Computed values

## ordered In0.2Al0.8Sb0.8As0.2 (R3m)
DFT (PBEsol) results
lowest optical phonon at the zone centre (negative if imaginary): 29.64 cm⁻¹

## Al5Ti2W (Pmmm)
HSE06 hybrid DFT results
bulk modulus: 136 GPa

## AsN2Ti3 (P63/mmc)
DFT (PBEsol) results
energy of formation: -1.56 eV/atom

## Ba2CuGe2Zn (P-6m2)
r2SCAN meta-GGA results
density: 5.651 g/cm³
mean distance to the nearest neighbour: 2.823 Å
lattice constant a: 4.337 Å
lattice constant c: 9.902 Å
mean distance from the Ge site to its 3 nearest neighbours: 2.504 Å

## AgAu3Mg2Y2 (I4mm)
HSE06 hybrid DFT results
density of states within about 0.2 eV of the Fermi level: 0.468 states/eV per atom

## LiO (P42/mnm)
AM05 results
volume: 10.0 Å³/atom
experiment: LiO (P63/mmc): volume 8.37 Å³/atom (diffraction)

## AlMoNi2 (P63/mmc)
DFT (PBEsol) results
energy of formation: -0.21 eV/atom

## Pt2RhSc (P4/mmm), uniaxial strain ∥ [100]: +2%
HSE06 hybrid DFT results
lowest optical phonon at the zone centre (negative if imaginary): 119.5 cm⁻¹